First-principles data

| Crystal | Symmetry | System | Method | Remark | Result | measured |
|---|---|---|---|---|---|---|
| kawazulite (Bi2Te2Se) | - | - | TM | - | calculated minimum direct band gap 0.369 eV | band gap 0.29 eV (maximum of Bi2Te3-Bi2Se3 alloy series, near this composition) |
| CaC2 | I4/mmm, tetragonal | -3.6% biaxial strain in the (110) plane | PBE0 | - | calculated E_g 2.9 eV | - |
| MoAs2 | Cmc21 | at 12 GPa | HSE | - | calculated E_g 0.0 eV | MoAs2 (C2/m) at ambient pressure: band gap 0 eV (a metal, no gap) |
| Hg3Cd4Se3Te4 | R3m, rhombohedral | - | GGA-PBEsol | - | atomic volume 32 Å³/atom | - |
| Al4Ir2Mn | R-3m, rhombohedral | - | PBEsol+DMFT | - | largest long-lived d-shell local moment in the paramagnetic state 3.012 Bohr magnetons; largest instantaneous d-shell magnetic moment 3.248 Bohr magnetons | - |
| LiO2Br | P4_2/ncm, tetragonal | on the lattice of LiO2Cl | HSE06+D3(BJ) | - | calculated minimum direct band gap 2.752 eV | - |
| CsCl-type PdMn | - | - | WC | not the ground state | magnetic moment per atom 2.2 μB/atom | - |
| In2AgLiSe4 | I-4, tetragonal | +2% biaxial strain in the (100) plane, other dimensions held | GLLB-SC | - | calculated minimum direct band gap 1.849 eV | - |
| MnPdNiGa | I-4m2 | - | GGA-PBEsol | - | ΔH_f -0.3 eV per atom | - |
| EuPo | Fm-3m, cubic | - | HSE | - | magnetic moment per atom 3.5 μB/atom | - |
| NdAuAl | P-62m | - | PET-OMat-S (machine-learned potential) | - | ΔH_f -0.7 eV per atom | - |
| Zn2MgCl6 | C2/m, monoclinic | -2.25% biaxial strain in the (001) plane, other dimensions held | HSE | - | calculated minimum direct band gap 6.184 eV | - |
| InNi2La2 | P4/mbm, tetragonal | +2.4% biaxial strain in the (100) plane | MACE-MPA-0 (machine-learned potential) | - | atomic volume 23 Å³/atom | - |
| InCa2 | P-62m, hexagonal | on the lattice of Sr2In | r²SCAN | - | second-order elastic constant C33 14.67 GPa; second-order elastic constant C44 15.19 GPa; Poisson's ratio (Hill) 0.184; polycrystalline longitudinal sound velocity 3.054 km/s; transverse sound velocity v_t of the polycrystalline aggregate 1.901 km/s; θ_D^el 182.0 K | - |
| Hf3ZrRu4 | Pmmm | - | r²SCAN | - | density of states within about 0.4 eV of the Fermi energy 0.253 states/eV per atom | - |
| Hg3Be2SSe4 | I-4m2, tetragonal | - | PET-MAD-S 1.6 (machine-learned potential) | - | ΔH_f -0.5 eV per atom | - |
| HgCdZn3SeTe4 | Pm, monoclinic | +3% uniaxial strain along [010] | HSEsol | - | calculated minimum direct band gap 0.624 eV | - |
| NbW2ZrC4 | C2/m, monoclinic | +0.8% biaxial strain in the (001) plane | r²SCAN | - | atomic volume 11 Å³/atom | - |
| Sc4AsTe4 | C2/m, monoclinic | - | GGA-PBEsol | - | lowest zone-center optical phonon frequency (negative if imaginary) 65.99 cm^-1 | - |
| Al5PtFe4 | P4/mmm, tetragonal | - | WC | - | density of states within about 0.2 eV of the Fermi energy 0.846 states/eV per atom; spin polarisation in the vicinity of the Fermi level -55.61 %; maximum spin magnetic moment on a single atom 0.754 Bohr magnetons | - |
| Al3Ru | P6_3/mmc, hexagonal | +1% biaxial strain in the (11-20) plane | vdW-DF3-opt2 | - | density of states within about 0.2 eV of the Fermi energy 0.255 states/eV per atom | - |
| BaCaP2Te3Se3 | P1, triclinic | - | DFT-LDA | doubtful: it relaxed to a cell whose proportions differ from the given one's by over 8% | orientationally averaged effective hole mass (harmonic average) 0.690 m_0 | - |
| VNb4B6 | Cmmm, orthorhombic | - | r²SCAN | - | theoretical density 7.039 g/cm^3; average nearest-neighbor distance ⟨d_NN⟩ 2.057 angstrom; length of lattice vector a 3.121 angstrom; b lattice parameter 22.59 angstrom; lattice parameter c 3.261 angstrom; ⟨d_NN⟩ (Nb site, 7-fold coordination) 2.414 angstrom | - |
| MoV2O8 | Cmm2, orthorhombic | +1.5% uniaxial strain along [100] | r²SCAN | - | atomic volume 13 Å³/atom | unstrained MoV2O8 (Cmm2): volume 13.18 Å³/atom (diffraction) |
| LaCoC2 | P41 | on the lattice of LaRuC2 | HSE | - | calculated E_g 0.4 eV | - |
| Pt3Fe3Mn2 | R3m, rhombohedral | at 6 GPa | GGA-PBEsol | doubtful: the run may have ended in a false, metastable or unconverged electronic or spin state | density of states within about 0.4 eV of the Fermi energy 1.085 states/eV per atom; maximum spin magnetic moment on a single atom 3.146 Bohr magnetons | - |
| LiSrAs | P6_3/mmc, hexagonal | - | PET-OMAD-S (machine-learned potential) | - | B_0 40 GPa | - |
| Pt4NbSe8Te2 | P3m1, trigonal | at 0.5 GPa | rVV10 | - | atomic volume 23 Å³/atom | - |
| C23H6F10O2S2 | P-1, triclinic | - | rVV10 | - | calculated E_g 1.4 eV | - |
| Zn3Mg4O7 | R3m, rhombohedral | -4.5% biaxial strain in the (11-20) plane, other dimensions held | rigid-ion Morse (force field) | - | strain energy 58.23 meV per atom; avg. in-plane stress (+ = tension) -25.06 GPa | - |
| Mn3CP | Cmcm, orthorhombic | - | SevenNet-l3i5 (machine-learned potential) | doubtful: it relaxed to a cell whose proportions differ from the given one's by over 8% | lowest zone-center optical phonon frequency (negative if imaginary) 92.50 cm^-1 | - |
| GaAgS2 | R-3m, rhombohedral | +1.5% shear strain between [11-20] and [1-100] | GGA-PBEsol | - | strain energy 0.380 meV per atom; shear stress component 0.485 GPa | - |